First-principles data

1. dolomite (CaMgC₂O₆): r2SCAN meta-GGA volume 10.6 Å³/atom; vs measured: volume 10.67 Å³/atom (diffraction)
2. InGa₂AlO₆ in R3̄, No. 148, at 5 GPa: MS-B86bl volume 10.5 Å³/atom
3. MgPd2Ga in Cmcm: AM05 volume 14.8 Å³/atom
4. tiemannite (HgSe), +2% biaxial strain in the (110) plane: Stillinger-Weber (force field) volume 28.7 Å³/atom; vs measured: unstrained HgSe (F-43m): volume 28.07 Å³/atom (diffraction)